Simulation summary

Q: What does DFT (PBEsol) give for MgRuSi2O6 in C2/m?
A: The lowest Γ-point phonon frequency excluding acoustic modes (imaginary reported as negative) is -131.2 1/cm.

Task: estimate the TM result for ZrNbAs in No. 139 (+0.8% biaxial strain parallel to (001)).
Answer: density of states N(E) averaged over approximately EF ± 0.2 eV 0.533 states/eV per atom, total energy per atom referenced to zero strain 1.999 meV per atom and average in-plane stress (σxx + σyy)/2 (tensile > 0) 2.498 GPa

Q: What does HSEsol give for Zr₂TiNb₆ in No. 69 (at p = 6 GPa)?
A: The cell volume per atom is 17.8 Å³/atom.

Q: What does CAM-B3LYP give for CdHg2Zn2Se5 in I-4m2 (-1% biaxial strain in the (001) plane)?
A: The calculated E_gap is 3.22 eV.

Task: estimate the PET-MAD-S 1.6 (machine-learned potential) result for Cu4Si in I4/m.
Answer: bulk elastic modulus 140 GPa

Task: estimate the PET-OMat-S (machine-learned potential) result for HfNi₂As₂ in No. 164.
Answer: stiffness matrix element C44 3.51 GPa and Hill-averaged Poisson ratio 0.440

Task: estimate the r2SCAN+D3(BJ) result for Al₂ZrN₂ in No. 166.
Answer: density of states N(E) averaged over approximately EF ± 0.2 eV 0.215 states/eV per atom

Task: estimate the Stillinger-Weber (force field) result for Cd₄ZnS₄Se in No. 160 (+3.6% biaxial strain parallel to (0001)).
Answer: cell volume per atom 25.7 Å³/atom

Q: What does PBEsol+SOC give for SrCuBr₄ in No. 140?
A: The net magnetic moment μ is 0.11 μB/atom.

Q: What does DFT (PBEsol) give for Mg₄ZnCdO₆ in No. 12?
A: The static relative permittivity is 16.5.

Q: What does TASK give for Al₂BP₃ in No. 119 (sheared by +4.5% between the [001] and [110] axes)?
A: The calculated Eg^dir is 1.634 eV.

Task: estimate the CHGNet 0.3.0 (machine-learned potential) result for Hf₃CO₂ in No. 71 (+2% biaxial strain parallel to (001)).
Answer: total energy per atom referenced to zero strain 7.507 meV per atom and average in-plane stress (σxx + σyy)/2 (tensile > 0) 5.063 GPa

Q: What does DFT (PBEsol) give for Mg₂ZrN₂ in No. 164 (-1% [0001] uniaxial strain)?
A: The lowest Γ-point phonon frequency excluding acoustic modes (imaginary reported as negative) is 175.5 1/cm.

Q: What does DFT (PBEsol) give for Ba4Ge3O10 in I4/mmm?
A: The stiffness matrix element C33 is 211.9 GPa, the stiffness matrix element C44 is 62.90 GPa, the Hill-averaged Poisson ratio is 0.260, the polycrystalline longitudinal sound velocity is 5.741 km s⁻¹, the speed of sound (shear waves, polycrystal) is 3.268 km s⁻¹ and the Debye temperature derived from elastic moduli is 459.7 K.

Task: estimate the PBEsol+DMFT result for TaPdSi in No. 62.
Answer: largest local d moment surviving at long times in the paramagnet 0.030 μB, largest equal-time local magnetic moment of any d shell 0.798 μB and quasiparticle mass enhancement 1/Z 1.009

Task: estimate the HSE06 hybrid DFT result for PtPdGe4 in P4/mmm (remark: without LO-TO splitting).
Answer: highest optical phonon frequency at Γ 209 1/cm

Task: estimate the DFT (PBEsol) result for Na₂AgCuTe₂ in No. 187.
Answer: stiffness matrix element C33 23.99 GPa, stiffness matrix element C44 9.72 GPa, Hill-averaged Poisson ratio 0.294, polycrystalline longitudinal sound velocity 3.193 km s⁻¹, speed of sound (shear waves, polycrystal) 1.726 km s⁻¹ and Debye temperature derived from elastic moduli 196.9 K

Experimentally, Cl (Cmce) at ambient pressure has a highest zone-centre phonon of 539 cm⁻¹ (Raman spectroscopy).
Task: estimate the r2SCAN+D3(BJ) result for Cl (chlorine) in No. 64 (at p = 2 GPa) (remark: without LO-TO splitting).
Answer: highest optical phonon frequency at Γ 492 1/cm

When unstrained ZnGeP2 (chalcopyrite, I-42d) is measured, the electronic permittivity is 10.07 and the refractive index is 3.1 (mid-infrared).
Q: What does r2SCAN meta-GGA give for chalcopyrite ZGP in No. 122 (+1% biaxial strain parallel to (110))?
A: The lowest Γ-point phonon frequency excluding acoustic modes (imaginary reported as negative) is 102.1 1/cm, the mean high-frequency relative permittivity is 10.67 and the orientationally averaged refractive index in the long-wavelength limit is 3.266.

Task: estimate the r2SCAN meta-GGA result for ordered Hf₀.₅Ti₀.₅N in No. 141.
Answer: ρ(300 K) 27.2 micro-ohm cm

Q: What does r2SCAN meta-GGA give for NaLuBi2O6 in R3 (remark: doubtful)?
A: The static relative permittivity is 21.7.

Q: What does AM05 give for half-Heusler lithium zinc arsenide (remark: without LO-TO splitting)?
A: The highest optical phonon frequency at Γ is 350 1/cm.

Q: What does HSE06 hybrid DFT give for HfAuCu4 in F-43m (+1% biaxial strain in the (001) plane)?
A: The cell volume per atom is 14.1 Å³/atom.

In the lab, SiS2 (I-42d) at ambient pressure shows a volume of 21.34 Å³/atom (diffraction).
Task: estimate the HSE06+D3 result for HP1-silicon disulfide in No. 14 (at p = 8 GPa).
Answer: cell volume per atom 18.4 Å³/atom

Task: estimate the HSE06 hybrid DFT result for VSi₂C₃ in No. 156.
Answer: net magnetic moment μ 0.17 μB/atom

Task: estimate the HSE06 hybrid DFT result for Mg₄Te₃O in No. 215.
Answer: calculated E_gap 0.92 eV

Q: What does HSE06 hybrid DFT give for ScInSe₂ in No. 194 (same cell size and shape as ScInS₂) (remark: doubtful)?
A: The calculated E_gap is 0.21 eV.

Task: estimate the r2SCAN meta-GGA result for pyrite-type NiS2 in Pa-3.
Answer: Hill-averaged Poisson ratio 0.339, polycrystalline longitudinal sound velocity 5.972 km s⁻¹, speed of sound (shear waves, polycrystal) 2.947 km s⁻¹ and Debye temperature derived from elastic moduli 403.3 K

Task: estimate the HSE06 hybrid DFT result for AuZnIn in No. 216.
Answer: calculated E_gap 0.00 eV

Q: What does DFT (PBEsol) give for YFe₂Ga₂C in No. 123?
A: The ΔEf is -0.43 eV per atom.

Task: estimate the HSE06 hybrid DFT result for PbFeO₃ in No. 221.
Answer: cell volume per atom 11.6 Å³/atom

Q: What does r2SCAN meta-GGA give for GdOBr (gadolinium oxybromide) in No. 129?
A: The net magnetic moment μ is 2.33 μB/atom.